{"compound": "LiDyPb", "space_group": "F-43m", "method": "r²SCAN", "calculated density [g cm⁻³]": 8.67, "density of states at the Fermi level [per eV per atom]": 0.13}
{"compound": "Na6Ge2O7", "space_group": "P1", "method": "a learned potential, on a structure that the potential relaxed and DFT didn't", "MLIP-relaxed volume (no DFT relaxation) [Å3/atom]": 14.81, "formation energy from a machine-learning potential on its own relaxed structure without DFT relaxation [eV atom⁻¹]": -1.976, "machine-learned force field energy above the hull of competing phases (MLFF-optimised geometry, not optimised by DFT) [meV atom⁻¹]": 41}
{"compound": "elpasolite Cs2NaLaCl6", "space_group": "Fm-3m", "measured": "formation enthalpy -2391 kJ/mol (ideal cryolite (elpasolite), cubic, single crystal, 298 K, solution calorimetry with thermochemical cycle)", "method": "r²SCAN+rVV10", "formation energy from the elements [eV atom⁻¹]": -2.5}
{"compound": "Eu2CdPb", "space_group": "Fm-3m", "method": "r²SCAN", "bulk elastic modulus [GPa]": 36}
{"compound": "Lu2CdTe4", "space_group": "Fd-3m", "method": "r²SCAN+rVV10", "total magnetic moment per atom [μB per atom]": 0.0}
{"compound": "GeICl", "space_group": "P3m1", "method": "HSE06", "computed minimum direct energy gap [eV]": 3.17}
{"compound": "Mn10Fe10B19", "space_group": "P1", "method": "r²SCAN", "max. atomic moment [μB]": 2.57, "Js [T]": 1.48, "unsigned degree of spin polarisation at EF [%]": 0.0, "energy of the lowest non-ferromagnetic order relative to the ferromagnetic state [meV per magnetic atom]": 44}
{"compound": "rhombohedral Bi2Se3", "space_group": "R-3m", "measured": "band gap 0.3 eV (rhombohedral, single crystal)", "method": "HSE06", "computed band gap [eV]": 0.8}
{"compound": "BaMgSi", "space_group": "P213", "measured": "BaMgSi (P4/nmm): volume 27.88 Å³/atom (diffraction)", "method": "r²SCAN", "volume per atom [Å3/atom]": 32}
{"compound": "RbSn2", "space_group": "P63/mmc", "method": "r²SCAN", "calculated density [g cm⁻³]": 4.58, "cohesive energy per atom [eV atom⁻¹]": 2.65, "density of states at the Fermi level [per eV per atom]": 0.51}
{"compound": "HfSnO4", "space_group": "P2/c", "method": "r²SCAN", "formation energy from the elements [eV atom⁻¹]": -2.8}
{"compound": "Ba2GaF7", "space_group": "C2/m", "method": "r²SCAN+rVV10", "total magnetic moment per atom [μB per atom]": 0.0}